{"formula": "BaTlSe₆I", "sg": "P6̄m2, No. 187", "xc": "r2SCAN+rVV10", "V/N [A^3/atom]": 35}
{"formula": "BaRu₂Sb₂", "sg": "I4/mmm, No. 139", "xc": "TM", "V/N [A^3/atom]": 23}
{"formula": "Pd₂PtTe₃Se₃", "sg": "R3, No. 146", "xc": "rev-vdW-DF2", "V/N [A^3/atom]": 23}
{"formula": "K₂NaInF₆", "sg": "Fm3̄m, No. 225", "xc": "r2SCAN", "V/N [A^3/atom]": 16}
{"formula": "Sc₃Sb", "sg": "Pm3̄n, No. 223", "xc": "PBEsol", "V/N [A^3/atom]": 22}
{"formula": "In₂Si₂S₃O₃", "sg": "P1, No. 1", "case": "under uniaxial strain of -2% in the [001] direction", "xc": "r2SCAN", "V/N [A^3/atom]": 17}
{"formula": "Zr₄Ru", "sg": "I4/m, No. 87", "xc": "PBEsol", "V/N [A^3/atom]": 20}
{"formula": "SrIn2", "sg": "I41/amd", "xc": "r2SCAN+SOC", "V/N [A^3/atom]": 32}
{"formula": "Ru₅Ni", "sg": "P6̄m2, No. 187", "xc": "r2SCAN-L", "V/N [A^3/atom]": 13}
{"formula": "LiNbO3-type magnesium titanate", "case": "under uniaxial strain of -0.5% in the [0001] direction", "xc": "PET-OMAD-S (machine-learned potential)", "V/N [A^3/atom]": 10, "experiment": "unstrained MgTiO3 (R-3): volume 10.25 Å³/atom (diffraction)"}
{"formula": "ZrNbV₄", "sg": "F4̄3m, No. 216", "case": "under uniaxial strain of +1% in the [111] direction", "xc": "HSE06", "V/N [A^3/atom]": 15}
{"formula": "K₂AuCl₄", "sg": "P4/mmm, No. 123", "xc": "HSE06", "V/N [A^3/atom]": 31}
{"formula": "Ga₄Te₃Se₃", "sg": "P1, No. 1", "case": "4 GPa", "xc": "HSE06", "V/N [A^3/atom]": 26}
{"formula": "YBiO₃", "sg": "R3c, No. 161", "xc": "SCAN+rVV10", "V/N [A^3/atom]": 15}
{"formula": "MgTe (magnesium telluride)", "sg": "F4̄3m, No. 216", "case": "under biaxial strain of -1% in the (111) plane", "xc": "PBEsol", "V/N [A^3/atom]": 33, "experiment": "unstrained MgTe (P63mc): volume 33.00 Å³/atom (diffraction)"}
{"formula": "Ca₃CdO₄", "sg": "Pmmm, No. 47", "xc": "r2SCAN", "V/N [A^3/atom]": 14}